First-principles data

| Crystal | Symmetry | Method | Result | measured |
|---|---|---|---|---|
| intermetallic K2CdSn | P6_3/mmc | r2SCAN | modulus of elasticity in shear 12 GPa; Young's modulus of elasticity 28 GPa | - |
| barium titanium vanadium oxide Ba2TiVO6 | I4mm | r2SCAN | computed bandgap energy 0.5 eV | - |
| cesium gold antimonide Cs2Au2Sb | P-3m1 | HSE06 with spin-orbit coupling | computed bandgap energy 1.8 eV | - |
| sodium nitride NaN3 | P6_3/mmc | rev-vdW-DF2 | net spin moment 0.0 μB/atom | - |
| potassium mercury platinum chloride K2Hg2PtCl8 | C2/m | HSE06 | computed bandgap energy 3.2 eV | - |
| 1T-Sc2CCl2 | - | diffusion Monte Carlo on cohesion (with LDA's fixed nodes, against r²SCAN) | diffusion Monte Carlo correction to the cohesive energy -0.08 eV per atom | - |
| yttrium bismuth antimonide Y2BiSb | R-3m | r2SCAN | formation energy -1.3 eV per atom | - |
| barium lead iodide Ba2PbI6 | P-3 | vdW-DF-cx | formation energy -1.4 eV per atom | - |
| Hg6Ge3S11 | P1 | r2SCAN | ρ 5.80 g/cm3; energy relative to competing phases 54 meV per atom; crystal binding energy relative to isolated atoms 2.59 eV per atom | - |
| Mn2TiWO6 | R3 | r2SCAN | ρ 6.65 g/cm3; crystal binding energy relative to isolated atoms 5.94 eV per atom; Fermi-level density of states 0.239 per eV per atom | - |
| thorium uranium carbide ThUC3 | I2_13 | PBE | largest atom-resolved magnetic moment 1.04 Bohr magnetons; saturation magnetisation μ_0M_s 0.00 T; absolute spin polarisation at the Fermi level 0.0 %; FM stabilisation energy against the most favourable competing order -1 meV per magnetic atom | - |
| Eu2TeBr2 | P-3m1 | r²SCAN+U, with Eu²⁺ and U = 5 eV | lowest empty 4f level in r2SCAN+U 9.7 eV; position of the highest occupied 4f level (r2SCAN+U) -0.6 eV | - |
| sodium cadmium oxide Na2CdO2 | Iba2 | r2SCAN | net spin moment 0.0 μB/atom | - |
| inverse perovskite LiBaH3 | - | r2SCAN | net spin moment 0.0 μB/atom | - |
| calcium cadmium phosphide CaCd2P2 | P-3m1 | HSE06 | computed minimum direct band gap 1.59 eV; ρ 4.83 g/cm3; energy relative to competing phases -104 meV per atom | band gap = 1.58 eV (powder, photoluminescence), density = 4.87 g/cm³ (CaAl2Si2 type, X-ray density, X-ray diffraction) |
| cesium palladium chloride Cs2PdCl4 | Cmce | r²SCAN+rVV10 | ρ 3.88 g/cm3; crystal binding energy relative to isolated atoms 3.31 eV per atom | Cs2PdCl4 (tetragonal, P4/mmm): density = 3.39 g/cm³ |
| rubidium manganese aluminum oxide RbMn2AlO6 | P2/m | HSE06 | computed minimum direct band gap 3.78 eV | - |
| Ca3Mg5Si4O16 | Pm | DD-r²SCANH | DD-r2SCANH minimum direct gap minus fundamental gap 0.00 eV | - |
| intermetallic Ni3Sn4 | C2/m | r2SCAN | centroid of the occupied nickel d states -2.05 eV | - |
| cerium nickel silicide CeNi9Si4 | I4/mcm | r2SCAN | net spin moment 0.0 μB/atom | - |
| intermetallic K2NaInBi2 | Ibam | r²SCAN+rVV10 | volume per atom 36 Å^3/atom | - |
| cesium magnesium titanium sulfide Cs2MgTiS4 | Fddd | PBE | ρ 2.82 g/cm3; crystal binding energy relative to isolated atoms 3.98 eV per atom | - |
| FeVMoO7 | P63 | r²SCAN+U | ρ 3.00 g/cm3; energy relative to competing phases 7 meV per atom | - |
| strontium nickel oxide Sr6Ni2O9 | I4/m | r²SCAN+U | largest atom-resolved magnetic moment 1.87 Bohr magnetons; saturation magnetisation μ_0M_s 0.00 T; FM stabilisation energy against the most favourable competing order -5 meV per magnetic atom | - |